Simulation summary

* FePd5 (space group Cmmm): EAM (force field) mean atomic volume 14.2 A^3/atom
* YLuGe2 (space group Pbcm), 2 + 2 superlattice: SevenNet-0 (machine-learned potential) mean atomic volume 22.2 A^3/atom
* MnTa₂W (space group P4/mmm, #123): SevenNet-0 (machine-learned potential) mean atomic volume 15.7 A^3/atom
* cubic niobium-tin: GGA-PBEsol mean atomic volume 18.2 A^3/atom [experiment: volume = 18.33 Å³/atom (diffraction)]
* Au₅Cu₅Sn₂ (space group P2, #3), 1 + 1 superlattice: SevenNet-0 (machine-learned potential) mean atomic volume 16.4 A^3/atom
* O₂PdZn (space group R3̄m, #166): GGA-PBEsol mean atomic volume 11.4 A^3/atom
* NbRuO4 (space group Cmmm), 1 + 1 superlattice: MACE-MPA-0 (machine-learned potential) mean atomic volume 11.7 A^3/atom
* As₂CuZr₂ (space group P6₃/mmc, #194): PET-MAD-S 1.6 (machine-learned potential) mean atomic volume 18.0 A^3/atom
* PdSc (space group Pm3̄m, #221): SevenNet-l3i5 (machine-learned potential) mean atomic volume 18.3 A^3/atom [experiment: volume = 17.69 Å³/atom (diffraction)]
* Pb₃Se₄Sn (space group Pmm2, #25): GGA-PBEsol mean atomic volume 27.9 A^3/atom
* CaCu₂Sn₂ (space group C2/m, #12): HSE12s mean atomic volume 21.6 A^3/atom
* ordered Hg₀.₅Cd₀.₅S₀.₅Te₀.₅ (space group R3m, #160): MACE-MPA-0 (machine-learned potential) mean atomic volume 31.8 A^3/atom